Computed values

DFT (r2SCAN) run on tetragonal CaPt₂Ge₂ (calcium platinum germanide) (space group P4/nmm) finished: volume = 19 Å³ per atom
r2SCAN+rVV10 run on Nb5S8 (space group C2/m) finished: volume = 18 Å³ per atom
DFT (r2SCAN) run on cubic intermetallic MnNi₄Al₃ (space group Im-3m) finished: volume = 12 Å³ per atom
hybrid DFT (HSE06) run on tetragonal FeSb₂O₆ (space group P4₂/mnm) finished: volume = 11 Å³ per atom
r2SCAN+rVV10 run on trigonal Pt₂SnSe₃ (platinum tin selenide) (space group P-3m1) finished: volume = 21 Å³ per atom
DFT (r2SCAN) run on tetragonal intermetallic Sc₂CuGa₈ (space group P4/mmm) finished: volume = 17 Å³ per atom
hybrid DFT (HSE06) run on monoclinic Ag₂CdSiSeS₃ (space group Pc) finished: volume = 23 Å³ per atom
DFT (r2SCAN) run on orthorhombic SrCdGe (strontium cadmium germanide) (space group Pnma) finished: volume = 26 Å³ per atom
DFT (r2SCAN) run on triclinic strontium metaplumbate (space group P-1) finished: volume = 16 Å³ per atom [experiment: SrPbO3 (Pnma): volume 14.54 Å³/atom (diffraction)]
r2SCAN+rVV10 run on tetragonal intermetallic ZrPt₆Sn (space group P4/mmm) finished: volume = 16 Å³ per atom
r2SCAN+rVV10 run on Ag4SnSe4 (space group Cmcm) finished: volume = 25 Å³ per atom
DFT (r2SCAN) run on Th4AlGe (space group I422) finished: volume = 28 Å³ per atom
r2SCAN+rVV10 run on monoclinic RhAl₁₅Bi₈As₈ (rhodium aluminum bismuth arsenide) (space group C2) finished: volume = 27 Å³ per atom
DFT (r2SCAN) run on Cr3C2 (space group Cmcm), no spin finished: volume = 9 Å³ per atom [experiment: Cr3C2 (Pnma): volume 9.02 Å³/atom (diffraction)]
r2SCAN+rVV10 run on orthorhombic iron disilicide, spin-unpolarized finished: volume = 12 Å³ per atom [experiment: FeSi2 (Cmce): volume 12.54 Å³/atom (diffraction)]
hybrid DFT (HSE06) run on Ba3Sc2O6 (space group I4/mmm) finished: volume = 17 Å³ per atom
r2SCAN+rVV10 run on orthorhombic GST415 (space group Immm) finished: volume = 27 Å³ per atom
DFT (r2SCAN) run on monoclinic GaAl₂N₃ (gallium aluminum nitride) (space group Cm) finished: volume = 11 Å³ per atom
r2SCAN+U run on NaMnO2 (space group Pmmn) finished: volume = 11 Å³ per atom [experiment: volume 10.84 Å³/atom (diffraction)]
PBE0 run on orthorhombic Ba₄CaSnSi₈B₄O₂₈ (space group Fmm2) finished: volume = 14 Å³ per atom
DFT (r2SCAN) run on GdC2 (space group I4/mmm) finished: volume = 14 Å³ per atom
r2SCAN+rVV10 run on trigonal La₄P₂I₃ (space group P-3m1) finished: volume = 33 Å³ per atom
DFT (r2SCAN) run on PrAl2Si2 (space group P-3m1) finished: volume = 21 Å³ per atom
r2SCAN+rVV10 run on monoclinic LuMoO₄ (lutetium molybdenum oxide) (space group P2/c) finished: volume = 12 Å³ per atom